DFT results

When Sr2Au (space group I4/mmm) is calculated with DFT (LDA), the volume per atom is 33 Å³ per atom.

When tetragonal Cu<sub>2</sub>InAlS<sub>4</sub> (space group I-42m, no. 121) is calculated with DFT-PBEsol (remark: doubtful), the static k value is 11.

We ran DFT-r2SCAN on rhombohedral BaPt (space group R-3m, no. 166) (remark: without LO-TO splitting) and found that its highest Γ-point phonon frequency is 141 cm^-1.

We ran HSE06+D3 on hexagonal YHBr<sub>2</sub> (space group P6<sub>3</sub>/mmc, no. 194) (+1.2% equibiaxial strain in (0001)) and found that its volume per atom is 23 Å³ per atom.

When KAgPtF6 (space group P312) is calculated with DFT-PBEsol, the incompressibility is 23 GPa.

When monoclinic Y<sub>2</sub>ScPt<sub>6</sub>Pd<sub>3</sub> (space group C2/m, no. 12) (+1.5% equibiaxial strain in (010)) is calculated with SOGGA11, the density of states within about 0.4 eV of the Fermi energy is 0.707 states/eV per atom, the strain energy E<sub>s</sub> is 6.139 meV per atom and the mean in-plane normal stress in the tension-positive convention is 4.065 GPa.

When HfTaTi2N2 (space group Pm) is calculated with DFT-r2SCAN, the room-temperature resistivity is 46 μΩ·cm.

When trigonal AgAlSe<sub>2</sub> (space group P3m1, no. 156) is calculated with DFT-r2SCAN, the volume per atom is 21 Å³ per atom. When AgAlSe2 (I-42d) is measured, the volume is 23.83 Å³/atom (diffraction).

When trigonal Ga<sub>2</sub>BP<sub>3</sub> (space group P3m1, no. 156) (-2.25% equibiaxial strain in (0001)) is calculated with DFT-PBEsol, the strain energy E<sub>s</sub> is 12.46 meV per atom and the mean in-plane normal stress in the tension-positive convention is -5.312 GPa.

When tetragonal Hf<sub>3</sub>TiRh<sub>2</sub> (space group P4/mmm, no. 123) is calculated with rev-vdW-DF2, the density of states within about 0.2 eV of the Fermi energy is 0.896 states/eV per atom.

When tetragonal Na<sub>4</sub>Be<sub>4</sub>AsP<sub>3</sub> (space group I4mm, no. 107) is calculated with evGW@r2SCAN, the calculated lowest direct bandgap is 2.715 eV.

We ran DFT-r2SCAN on tetragonal Ca<sub>2</sub>SbBr (space group P4/mmm, no. 123) and found that its E<sub>form</sub> is -1.6 eV per atom.

When orthorhombic Nb<sub>2</sub>MoO<sub>8</sub> (space group Cmm2, no. 35) is calculated with DFT-HSE06, the calculated lowest direct bandgap is 2.954 eV.

We ran DFT-r2SCAN on InGaSSe2 (space group Cc) and found that its volume per atom is 31 Å³ per atom.

When cubic Ba<sub>2</sub>TiSnO<sub>6</sub> (space group Fm-3m, no. 225) is calculated with DFT-r2SCAN, the E<sub>form</sub> is -2.9 eV per atom.

When TiAgZnGa (space group Pmmm) is calculated with DFT-PBEsol, the volume per atom is 15 Å³ per atom.

When rhombohedral Al4C3 (space group R-3m) (+2.25% shear strain between [1-100] and [0001]) is calculated with DFT-r2SCAN, the average nearest-neighbor distance ⟨d<sub>NN</sub>⟩ is 1.960 Å, the shortest Al–neighbor distance in the first coordination shell is 1.915 Å and the longest Al bond length in the first coordination shell is 2.161 Å.

We ran DFT-r2SCAN on monoclinic Au<sub>2</sub>CdSiSeTe<sub>3</sub> (space group Cm, no. 8) and found that its volume per atom is 29 Å³ per atom.

When tetragonal IrPd<sub>3</sub>Cu<sub>4</sub> (space group P4/mmm, no. 123) (with the lattice vectors of IrPd<sub>3</sub>Zn<sub>4</sub>) is calculated with DFT-r2SCAN, the average nearest-neighbor distance ⟨d<sub>NN</sub>⟩ is 2.611 Å and the avg. 1NN shell distance (Cu site) is 2.725 Å.

We ran PBEsol0+SOC on orthorhombic Ba<sub>3</sub>Sr<sub>4</sub>O<sub>7</sub> (space group Immm, no. 71) (ε_[001] = -1.2%, uniaxial) and found that its calculated band gap E<sub>g</sub> is 4.4 eV.

We ran DFT-r2SCAN on tetragonal RuAl<sub>2</sub> (space group I4/mmm, no. 139) and found that its a is 3.123 Å, its cell length c is 8.441 Å, its D<sub>calc</sub> is 6.255 g/cm3, its average nearest-neighbor distance ⟨d<sub>NN</sub>⟩ is 2.584 Å, its shortest Ru–neighbor distance in the first coordination shell is 2.584 Å and its longest Ru bond length in the first coordination shell is 3.123 Å. Experiment gives RuAl2 (Fddd) a density of 6.206 g/cm³ (X-ray).

When tetragonal BaTa<sub>2</sub>O<sub>6</sub> (space group P4/mmm, no. 123) is calculated with DFT-r2SCAN, the volume per atom is 14 Å³ per atom.

We ran DFT (LDA) on CsCl-type CsBr (space group Pm-3m, no. 221) and found that its Hill-averaged Poisson ratio is 0.258, its aggregate compressional wave velocity V<sub>P</sub> is 2.743 km s⁻¹, its transverse elastic wave velocity in the polycrystal is 1.567 km s⁻¹ and its θ<sub>D</sub> from the mean sound velocity is 158.0 K. In the lab, it shows a Poisson's ratio of 0.266 (polycrystal, 293 K, Hill average computed from single-crystal elastic constants), a longitudinal speed of sound of 2.478 km/s (CsCl type, single crystal, 298 K, Hill average of single-crystal constants, ultrasonic pulse), a transverse speed of sound of 1.413 km/s (CsCl type, single crystal, 286 K, Hill average of single-crystal constants, ultrasonic pulse) and a Debye temperature of 151 K (CsCl type, 298 K).

We ran MACE-MPA-0+D3(BJ) (machine-learned potential) on AlAsSiSe (space group P3m1) and found that its E<sub>form</sub> is -0.4 eV per atom.

When rhombohedral Zr<sub>2</sub>PdN (space group R3m, no. 160) (with the lattice vectors of Ti<sub>2</sub>PdN) is calculated with OFR2, the calculated band gap E<sub>g</sub> is 0.0 eV.

When tetragonal Fe<sub>2</sub>Rh<sub>6</sub>Al<sub>3</sub>Ga (space group I4mm, no. 107) is calculated with DFT-r2SCAN, the net magnetic moment μ is 0.7 Bohr magnetons per atom.

When trigonal K<sub>6</sub>O<sub>2</sub>S (space group P-31m, no. 162) (at a pressure of 3 GPa) is calculated with PET-OMat-S (machine-learned potential), the volume per atom is 27 Å³ per atom.

When monoclinic BF<sub>2</sub> (space group P2<sub>1</sub>/c, no. 14) is calculated with rVV10, the lowest zone-centre optic mode frequency (negative when imaginary) is 42.73 cm^-1.

When hexagonal MgV<sub>4</sub>AlC<sub>2</sub> (space group P-6m2, no. 187) is calculated with r2SCAN+SOC, the density of states within about 0.2 eV of the Fermi energy is 0.595 states/eV per atom.

We ran r2SCAN+rVV10+SOC on tetragonal BaAuZn<sub>2</sub>Ga (space group I4mm, no. 107) and found that its E<sub>form</sub> is -0.5 eV per atom.

We ran DFT-PBEsol on ZnN6 (space group C2) (+3% uniaxial strain along [100], other dimensions held) and found that its calculated band gap E<sub>g</sub> is 3.5 eV.

We ran HSE03 on tetragonal Ba<sub>2</sub>PbSrO<sub>4</sub> (space group P4/mmm, no. 123) and found that its volume per atom is 19 Å³ per atom.